{"compound": "BiNbSe4", "space_group": "Cmmm", "method": "AM05", "cell volume per atom [Å^3/atom]": 27.8}
{"compound": "Ta3SbO10", "space_group": "Pm", "system": "under uniaxial strain of -0.8% in the [100] direction", "method": "DFT-PBEsol", "cell volume per atom [Å^3/atom]": 16.5}
{"compound": "CoRh2O4 (cobalt rhodite)", "space_group": "Fd-3m", "system": "+1% biaxial strain parallel to (001)", "method": "DFT-r2SCAN", "highest spin moment of any atom [Bohr magnetons]": 2.562, "E(ε) − E(0) [meV per atom]": 1.490, "mean biaxial stress (tension positive) [GPa]": 2.415, "expt.": "CoRh2O4 (Fd-3m): ordered moment 3.11 μB (for Co, at 4 K, by neutron diffraction, on a powder)"}
{"compound": "SrAgSBr", "space_group": "P4/nmm", "method": "BLYP", "remark": "doubtful", "m_h* (harmonic average over directions) [mₑ]": 1.193}
{"compound": "ordered AlP0.375As0.625", "space_group": "Pm", "system": "under uniaxial strain of -1.2% in the [001] direction", "method": "PET-OMat-S (machine-learned potential)", "cell volume per atom [Å^3/atom]": 22.3}
{"compound": "ordered Hf0.5Zr0.5O2", "space_group": "Pc", "system": "under uniaxial strain of -1% in the [010] direction", "method": "DFT (LDA)", "E(ε) − E(0) [meV per atom]": 0.995, "uniaxial tensile stress (negative in compression) [GPa]": -2.987}
{"compound": "3R-calcium digermanide", "space_group": "R-3m", "method": "DFT (LDA)", "remark": "doubtful: it includes the strain energy of another functional's geometry", "E_form [eV per atom]": -0.55}
{"compound": "WNb", "space_group": "I41/amd", "system": "-3% biaxial strain parallel to (110)", "method": "DFT (LDA)", "density of states at the Fermi level [states/eV per atom]": 0.611}
{"compound": "Al (aluminum)", "space_group": "I4/mmm", "method": "DFT (LDA)", "cell volume per atom [Å^3/atom]": 16.4, "expt.": "Al (Fm-3m): volume 16.41 Å³/atom (diffraction)"}
{"compound": "AlZnLuC2", "space_group": "P-4m2", "method": "DFT-PBE", "E_form [eV per atom]": 0.02}
{"compound": "MoW2", "space_group": "P-3m1", "system": "-0.75% biaxial strain parallel to (0001)", "method": "PET-MAD-S 1.6 (machine-learned potential)", "lowest zone-center optical phonon frequency (negative if imaginary) [1/cm]": 162.2}
{"compound": "rock-salt SrTe", "space_group": "Fm-3m", "method": "DFT-PBEsol", "static k value": 11.5}